{"formula": "Cl2 H1 Rb3", "sg": "#164", "xc": "HSE12", "calculated smallest direct gap [eV]": 5.126}
{"formula": "Pb2SnS3 (lead tin sulfide)", "sg": "#59", "case": "(010) slab, thickness t = 12.4 Å", "xc": "HSE06", "calculated smallest direct gap [eV]": 1.952}
{"formula": "RbAgO2 (rubidium silver oxide)", "sg": "#15", "case": "(100) slab, thickness t = 16.3 Å", "xc": "HSE06", "calculated smallest direct gap [eV]": 2.506}
{"formula": "Cd1 F1 H1 O1", "case": "(010)-cut slab, ≈11-Å-thick layer, indices in the ordered crystal's lattice basis", "xc": "N12-SX", "calculated smallest direct gap [eV]": 3.944}
{"formula": "RbAgF2 (rubidium silver fluoride)", "sg": "#166", "case": "(10-10) slab, thickness t = 4.7 Å", "xc": "HSE03", "calculated smallest direct gap [eV]": 3.283}
{"formula": "YAgS2 (yttrium silver sulfide)", "sg": "#5", "case": "(100) slab, thickness t = 10.0 Å", "xc": "HSE06", "calculated smallest direct gap [eV]": 2.947}
{"formula": "CaCuAs (calcium copper arsenide)", "sg": "#109", "case": "(110) slab, thickness t = 5.8 Å", "xc": "HSE06", "calculated smallest direct gap [eV]": 1.134}
{"formula": "MgPb4Se5 (magnesium lead selenide)", "sg": "#12", "case": "(100) slab, thickness t = 6.1 Å", "xc": "HSE06", "calculated smallest direct gap [eV]": 1.638}
{"formula": "CaAg2ZnF8 (calcium silver zinc fluoride)", "sg": "#12", "case": "(010) slab, thickness t = 6.9 Å", "xc": "r2SCAN+D3(BJ)", "remark": "doubtful: the gap is so narrow that the bands may be crossed or inverted", "calculated smallest direct gap [eV]": 0.153}
{"formula": "ordered AlP0.25As0.25Sb0.5(11-20)", "sg": "#156", "case": "thickness t = 8.3 Å", "xc": "HISS", "calculated smallest direct gap [eV]": 2.039}
{"formula": "Hf2SnS6", "sg": "P-31m", "xc": "rVV10", "calculated smallest direct gap [eV]": 0.622}
{"formula": "As1 Na1 S2(001)", "sg": "#15", "case": "thickness t = 11.0 Å", "xc": "HSE06", "calculated smallest direct gap [eV]": 1.956, "experiment": "bulk As1 Na1 S2 (P21/c): band gap = 2.23 eV"}
{"formula": "MgCd2STe2", "sg": "P3m1", "xc": "r2SCAN", "calculated smallest direct gap [eV]": 0.925}
{"formula": "Ga2 Se1 Te2(010)", "sg": "#9", "case": "thickness t = 7.0 Å", "xc": "r2SCAN", "calculated smallest direct gap [eV]": 1.120, "experiment": "bulk Ga2 Se1 Te2 (defect zincblende with ordered vacancy planes, F-43m): band gap = 1.22 eV (optical transmission and reflectance)"}
{"formula": "BaAgBi", "sg": "P-6m2", "case": "(11-20) surface, 4.9 Å film", "xc": "r2SCAN", "calculated smallest direct gap [eV]": 0.472}
{"formula": "Mg2CdTe3", "sg": "Cc", "case": "(010) surface, 20.5 Å film", "xc": "HSE06", "calculated smallest direct gap [eV]": 2.781}